DFT results

RPBE gives Cd3SiO5 (P4/nmm) a computed direct band gap of 1.050 eV.

LDA predicts that PbZnO2 (P4mm) has a computed direct band gap of 1.096 eV.

HSE06@PBE predicts that AgK5Te3 (P-62m) has a computed direct band gap of 1.894 eV.

r2SCAN predicts that a two-dimensional structure of GST124 has a computed direct band gap of 0.613 eV.

GW (G₀W₀@PBE) predicts that SnSiC2 (P-6m2) has a computed direct band gap of 1.102 eV.

HSE06 predicts that cubic germanium telluride has a computed direct band gap of 0.553 eV.

PBE0@PBE gives Ga4InP5 (Imm2) (under uniaxial strain of +1.5% in the [100] direction) a computed direct band gap of 2.562 eV.

LAK predicts that AlGa2TlP4 (Cm) (pressurized to 1.5 GPa) has a computed direct band gap of 1.958 eV.

HSE06 predicts that AlGaIn2N4 (Cm) has a computed direct band gap of 1.801 eV.

HSE06@PBE gives sodium indate (R-3m) (+2.4% equibiaxial strain in (0001)) a computed direct band gap of 3.156 eV. When unstrained NaInO2 (R-3m) is measured, the band gap is 3.9 eV (powder).

HSE06 predicts that cubic cesium cadmium chloride (Pm-3m) has a computed direct band gap of 3.707 eV. When CsCdCl3 (P63/mmc) is measured, the optical gap is 4.75 eV (optical absorption).

HSE03 predicts that Al3In2P2As3 (R3m) has a computed direct band gap of 1.559 eV.

HSE06@PBE gives LaHfNO2 (Pmma) a computed direct band gap of 2.499 eV. Experiment gives LaHfNO2 (Pnma) a band gap of 3.35 eV.

PBEsol predicts that CuAlO2 (R-3m) has a computed direct band gap of 0.962 eV.

rSCAN gives ZnMgTe2 (P-4m2) a computed direct band gap of 1.952 eV.

HSE06@PBE gives MoW3Se8 (Pmm2) (+1.6% strain along [100], no Poisson relaxation) a computed direct band gap of 1.601 eV.